DFT results

In the lab, InSe (P-6m2) at ambient pressure shows a highest zone-centre phonon of 226 cm⁻¹ (Raman scattering). rev-vdW-DF2 gives epsilon-indium monoselenide (at 6 GPa) (remark: without LO-TO splitting) a highest phonon wavenumber at q = 0 (without LO–TO splitting) of 245 cm^-1.

r²SCAN gives Ga2Al2As3Sb in Cmm2 (+1% uniaxial strain along [010]) (remark: without LO-TO splitting) a highest phonon wavenumber at q = 0 (without LO–TO splitting) of 361 cm^-1.

PET-OMat-S (machine-learned potential) gives Ti3SnO8 in P-43m (on the lattice of Zr3SnO8) (remark: without LO-TO splitting) a highest phonon wavenumber at q = 0 (without LO–TO splitting) of 636 cm^-1.

MACE-MPA-0 (machine-learned potential) gives hcp cadmium metal in P6_3/mmc (-0.75% uniaxial strain along [11-20]) (remark: without LO-TO splitting) a highest phonon wavenumber at q = 0 (without LO–TO splitting) of 84 cm^-1.

SevenNet-l3i5 (machine-learned potential) predicts that CsNaZn2Sb2 in P-3m1 (remark: without LO-TO splitting) has a highest phonon wavenumber at q = 0 (without LO–TO splitting) of 183 cm^-1.

r²SCAN predicts that Zr3AgZn2 in P4/mmm (remark: doubtful: it relaxed to a cell whose proportions differ from the given one's by over 8%; without LO-TO splitting) has a highest phonon wavenumber at q = 0 (without LO–TO splitting) of 186 cm^-1.

HSE06 gives W2C (tungsten semicarbide) in I4/mcm (remark: without LO-TO splitting) a highest phonon wavenumber at q = 0 (without LO–TO splitting) of 662 cm^-1.

GGA-PBEsol predicts that TiRh4Zn2Ge in P4/mmm (remark: without LO-TO splitting) has a highest phonon wavenumber at q = 0 (without LO–TO splitting) of 288 cm^-1.